In the lab, C8H4Cl2N2 (C2/c) shows a volume of 12.25 Å³/atom (120 K, diffraction).
Task: estimate the rVV10 result for monoclinic C8H4Cl2N2 [C2/c, #15].
Answer: V/N 11.9 Å3/atom

Experiment gives PtSn (P63/mmc) a band gap of 0 eV (B8_1, a metal, no gap).
Q: What does DFT-r2SCAN give for NiAs-type PtSn [P63/mmc]?
A: The calculated bandgap energy is 0.00 eV.

Q: What does DFT-r2SCAN give for tetragonal WCr2PtP [P4/mmm, #123]?
A: The mass per unit volume is 10.52 g/cc, the mean nearest-neighbor separation is 2.332 angstrom, the a-axis length is 4.278 angstrom, the lattice parameter c is 4.433 angstrom and the avg. NN distance at the P site (6 neighbors) is 2.165 angstrom.

Task: estimate the HSE06+D3 result for C12H10As2Te2 [P1].
Answer: calculated bandgap energy 1.67 eV

Q: What does DFT-PBEsol give for monoclinic Zr2MnSi2 [C2/m, #12]?
A: The lowest optical phonon frequency at Γ (imaginary shown as negative) is 120.0 1/cm.

Q: What does PET-OMAD-S (machine-learned potential) give for orthorhombic PtSbSe [Pmn21, #31]?
A: The lowest optical phonon frequency at Γ (imaginary shown as negative) is 61.15 1/cm.

Task: estimate the r2SCAN+rVV10 result for CrNb3C2N2 [P3m1].
Answer: average DOS within approximately ±0.2 eV of the Fermi level 0.303 states/eV per atom

Task: estimate the DFT-r2SCAN result for DySnO [P4/nmm] (remark: not the ground state).
Answer: average DOS within approximately ±0.2 eV of the Fermi level 1.142 states/eV per atom, spin polarization ratio near the Fermi energy -78.47 % and max. atomic spin moment ms 4.801 Bohr magnetons

Task: estimate the DFT-HSE06 result for orthorhombic KAg3ZrSe2S2 [Cmm2, #35] ((001) in-plane biaxial strain of +3%).
Answer: conduction-band effective mass 0.34 m₀

Task: estimate the DFT-r2SCAN result for trigonal WGeSi2O8 [P3, #143].
Answer: V/N 17.9 Å3/atom

Task: estimate the DFT (LDA) result for triclinic YAl5As5Se [P1, #1].
Answer: calculated bandgap energy 0.00 eV

Task: estimate the DFT-HSE06 result for HgZn4S2Te3 [Cm] (-1.5% biaxial strain in the (001) plane).
Answer: distance from Te to its farthest first-shell neighbor 2.807 angstrom and perpendicular strain ε⊥ along the (001) normal 1.450 %

Q: What does DFT-PBEsol give for Au3Ag6Sn2Bi [P3m1]?
A: The average DOS within approximately ±0.4 eV of the Fermi level is 0.298 states/eV per atom.

Task: estimate the DFT-HSE06 result for trigonal CaBeNH [P3m1, #156].
Answer: bulk modulus 89 GPa

Task: estimate the rev-vdW-DF2 result for Sn5S4Se6 [C2/m].
Answer: reciprocal of the direction-averaged inverse hole effective mass 0.894 m₀

Q: What does DFT-PBEsol give for cubic Na2LiFeH6 [Fm-3m, #225]?
A: The E_form is -0.21 eV per atom.